compound, space group, case, method, remark, result, measured
InGaPSb, "P3m1, No. 156", -, LDA, doubtful, mean carrier speed at the Fermi energy 3.629 10⁵ m/s, -
Li3InGa2S6, -, sheet, PET-OMat-S (machine-learned potential), -, in-plane ⟨Y_2D⟩ 37.54 N/m, -
KTl2NiF6, C2/m, -, r2SCAN, -, "theoretical lowest unoccupied minus highest occupied band energy on the Brillouin-zone sampling grid (can exceed the band gap, 0 if smaller than 0.1 eV) 0.00 eV", -
L12 trinickel silicide, -, ε_biax = +1.2% in the (111) plane, PET-OMat-S (machine-learned potential), -, volume per atom 10.9 Å³/atom, -
HfZr₂TiO₈, "I-42m, No. 121", +3% uniaxial strain parallel to [100], PBEsol, -, volume per atom 11.0 Å³/atom, -
tungsten disulfide (WS₂), "P6₃/mmc, No. 194", ε_biax = +1.6% in the (0001) plane, GW (G0W0@LDA), -, theoretical band gap 1.33 eV, "unstrained WS2 (P63/mmc): band gap 1.4 eV (indirect, bulk)"
SrAl₄, "I4/mmm, No. 139", ε_biax = +1.5% in the (110) plane, r2SCAN+D4, -, theoretical band gap 0.00 eV, -
In₃TeSeS, "Cm, No. 8", ε_biax = +1% in the (100) plane, PBE+D3(BJ), -, average electron effective mass 0.11 mₑ, -
SbP₄TaO₁₀, "Pc, No. 7", ε_biax = -1% in the (010) plane, PBE, -, theoretical band gap 1.58 eV, -
Si₂C₃, "R3m, No. 160", under an applied pressure of 6 GPa, r2SCAN, -, N(E) within ~0.2 eV of E_F 0.051 states/eV per atom, -
Lu₄ErV₂B₇, "Cmmm, No. 65", -, PBE, -, formation energy from the elements -0.04 eV per atom, -
Gd2Ir15Au2, R-3m, -, PBE+U, -, volume per atom 16.8 Å³/atom, -
FeI₃O₉, "P6₃, No. 173", -, SevenNet-0 (machine-learned potential), not the ground state, volume per atom 15.7 Å³/atom, -
Ta₂NbN₃, "P-6m2, No. 187", -, r2SCAN, -, N(E) within ~0.4 eV of E_F 0.061 states/eV per atom, -
InGa₃Te₄, "P3m1, No. 156", +2% uniaxial strain parallel to [1-100], r2SCAN+rVV10, -, theoretical direct band gap 0.438 eV, -
cubic lithium bismuthide, -, -, r2SCAN, -, theoretical direct band gap 1.497 eV, -
Sc2PbZrO6, Pmn21, +4.5% uniaxial strain along [100], r2SCAN+rVV10, doubtful, average electron effective mass 2.48 mₑ, -
Ti₂V₂CN, "I-4m2, No. 119", -, PBEsol, -, N(E) within ~0.2 eV of E_F 0.607 states/eV per atom, -
alpha-molybdenum(VI) oxide, "Pnma, No. 62", -, LDA, -, volume per atom 11.9 Å³/atom, volume 12.69 Å³/atom (diffraction)
ReSSe, "P6₃mc, No. 186", -, LDA, doubtful: it includes the strain energy of another functional's geometry, formation energy from the elements -0.31 eV per atom, -
CoNi₃Si₈, "Cmmm, No. 65", -0.8% uniaxial strain parallel to [010], PBEsol, -, unit-cell parameter a 7.594 Å; b-axis length 10.61 Å; unit-cell edge length c 3.800 Å; mass density 4.985 g/cm^3; mean nearest-neighbour (NN) spacing 2.300 Å; min. Ni–1NN distance 2.310 Å, -
CsLuNiO₃, "Imm2, No. 44", -, PBEsol, doubtful: the gap is so narrow that the bands may be crossed or inverted, theoretical direct band gap 0.257 eV, -
NbMo₄, "R-3m, No. 166", -, PBEsol, -, mass density 9.802 g/cm^3; mean nearest-neighbour (NN) spacing 2.667 Å; unit-cell parameter a 3.009 Å; unit-cell edge length c 30.89 Å; average distance from the Nb site to its 12 nearest neighbors 2.876 Å, -
GePbCSn, R3m, -, LDA, -, volume per atom 22.0 Å³/atom, -